Calculations on orthorhombic BaAgZn2Ga in Imm2 with DFT-PBEsol yield an E_form of -0.25 eV/atom. With LDA+SOC, we obtain for D0c Pt3Al an E_form of -0.69 eV/atom. Experimentally, Pt3Al (P4/mbm) has a formation enthalpy of -280 kJ/mol, or -0.7255 eV/atom (quoted from the de Boer 1988 and Pretorius 1991 compilations). Calculations on tetragonal CaSn2Sb in P4/mmm with LAK (remark: doubtful: it includes the strain energy of another functional's geometry) yield an E_form of -0.21 eV/atom. Calculations on orthorhombic CoPtCu in Imm2 with DFT-HSE06 yield an E_form of -0.30 eV/atom.